CuCNSe [P63mc] by PET-OMat-S (machine-learned potential) → bulk elastic modulus 41 GPa
Cd4PbS5 [I4/mmm, No. 139] by r2SCAN meta-GGA → formation energy -0.7 eV/atom
MgAl2GeO6 [R3, No. 146] by DFT (PBEsol) → static relative permittivity 11
MnP-type vanadium monosulfide by HSE12 → atomic volume 13 Å^3/atom; vs expt.: volume = 14.11 Å³/atom (diffraction)